Simulation summary

3R-ZrCl2 (R3m) was studied in DFT (PBEsol), where its average volume per atom equals 22 Å³ per atom. Experiment gives ZrCl2 (R3m) a volume of 21.33 Å³/atom (diffraction).

Within vdW-DF3-opt2, dolerophanite (Cu2O5S) is found to have a formation energy of -1.0 eV/atom. As measured, it has a formation enthalpy of -917 kJ/mol (powder, 298.15 K, HCl solution calorimetry).

Within DFT (r2SCAN), B3KO9Zn4 (P2/c, monoclinic) is found to have an energy required to separate the solid into free neutral atoms of 5.12 eV/atom.

Within vdW-DF3-opt2, NH4Cl (P-43m) is found to have a formation energy of -0.7 eV/atom. In experiments on NH4Cl (solid, Pm-3m), the formation enthalpy is -314.4 kJ/mol, or -0.5431 eV/atom (298 K).

full-Heusler GaNbNi2 was studied in LAK, where its unit-cell edge length a equals 6.016 Å. Experiment gives it a = 5.956 Å (experimental value quoted from Waki et al.).

Ni2O4Si (Fd-3m, cubic) was studied in rev-vdW-DF2, where its bulk elastic modulus equals 208 GPa. As measured, it has a bulk modulus of 227 GPa (spinel, isothermal, K' fixed at 4).

Within optB86b-vdW, Cl6W (R-3, rhombohedral) is found to have a formation energy of -1.1 eV/atom. Measurements on it find a formation enthalpy of -598.3 kJ/mol (298 K).

skutterudite CoAs3 (Im-3) was studied in revPBE, where its computed band gap equals 0.0 eV. In the lab, it shows a band gap of 0.25 eV (skutterudite, approximate).